DFT results

When Cd4OSe2S [Pc] is calculated with WC, the theoretical energy band gap is 0.40 eV. We ran GGA-PBEsol on a (001)-oriented slab of germanium oxide (≈10 Å thick, O → Te substitution at the outermost O sites) and found that its theoretical energy band gap is 1.28 eV. We ran r2SCAN+SOC on the neutral v_Cu defect (site 3 of 3) in AgCu7 [Cmmm] (calculated in a cell of 32 atoms) and found that its electronic DOS in a window of about ±0.4 eV centered on the Fermi energy is 0.288 states/eV per atom. We ran HSE on ordered RbNa0.5Li0.5CuAs [Pm] and found that its hole effective mass (harmonic mean over directions) is 1.444 mₑ and its E_mix (ref. RbNaCuAs and RbLiCuAs, both P21/m) is 15.60 meV/atom. When CoPt2Ni2 [I4mm] is calculated with r²SCAN, the electronic DOS in a window of about ±0.4 eV centered on the Fermi energy is 1.021 states/eV per atom, the near-E_F spin polarization is -65.92 % and the maximum local spin moment is 2.106 μ_B. We ran r²SCAN on Sc4AgZn5 [P4/mmm] and found that its electronic DOS in a window of about ±0.2 eV centered on the Fermi energy is 0.612 states/eV per atom. When the Se_Br defect (2-fold site) in InCdBr3 [Pnma] (1 in every 24 substituted) is calculated with r²SCAN, the M_tot per cell is 1 μ_B and the maximum local spin moment is 0.277 μ_B. When tin niobate [C2/c] is calculated with HSE, the unit-cell edge length a is 17.15 angstrom, the unit-cell edge length b is 4.873 angstrom and the cell length c is 5.591 angstrom. Experimentally, SnNb2O6 (C2/c) has a = 17.12 Å (film, 20 nm, X-ray diffraction, on the paper's own axes). When the (010) surface of GaAl2As2Sb [Imm2] (18.5 Å film) is calculated with r²SCAN, the γ_surf is 0.86 J/m^2. When V6Au (10-10) [R-3] (9.7-Å-thick slab) is calculated with r²SCAN, the electron work function is 4.30 eV. We ran r2SCAN+rVV10 on Rh5NiIn6 (001) [P2/m] (13.7-Å-thick slab) and found that its electronic DOS in a window of about ±0.2 eV centered on the Fermi energy is 0.397 states/eV per atom. We ran mBJ on Mg3BeGe4P8 [C2] and found that its strong-absorption edge at α = 10 × 10⁴ cm⁻¹ is 2.797 eV, its optical reflectivity at a wavelength of 589 nm is 27.05 %, its n(589 nm) is 3.167, its optical extinction coefficient at a wavelength of 589 nm is 0.012, its n(193 nm) is 1.917 and its optical extinction coefficient at a wavelength of 193 nm is 2.454. We ran SevenNet-0 (machine-learned potential) on HfRh6Al5 [Cmmm] and found that its bulk modulus is 195 GPa. We ran r²SCAN on the Cl_S defect in ordered CdS0.25Se0.75 [Pmm2] (1 in every 4 substituted) (remark: doubtful) and found that its substitutional energy is 0.52 eV. We ran HISS on the (010) surface of In5NP2As2 [Cm] (6.1 Å film) and found that its theoretical energy band gap is 1.76 eV. We ran GGA-PBEsol on Pb2SnSTe2 [P-3m1] and found that its lowest Γ-point phonon frequency excluding acoustic modes (imaginary reported as negative) is 39.85 1/cm.